With r²SCAN+U+rVV10, we obtain for PdSc4O8 (Cmmm, #65) a volume of 11 A^3/atom.
Calculations on Hf2Ni7 (C2/m, #12) with DFT (r2SCAN) yield a volume of 12 A^3/atom.
With r²SCAN+rVV10, we obtain for Li6TlSn (R-3m, #166) a volume of 18 A^3/atom.
Calculations on Ba4Ta2O9 (P-6) with hybrid DFT (HSE06) yield a volume of 17 A^3/atom. As measured, Ba4Ta2O9 (P63/m) has a volume of 17.83 Å³/atom (diffraction).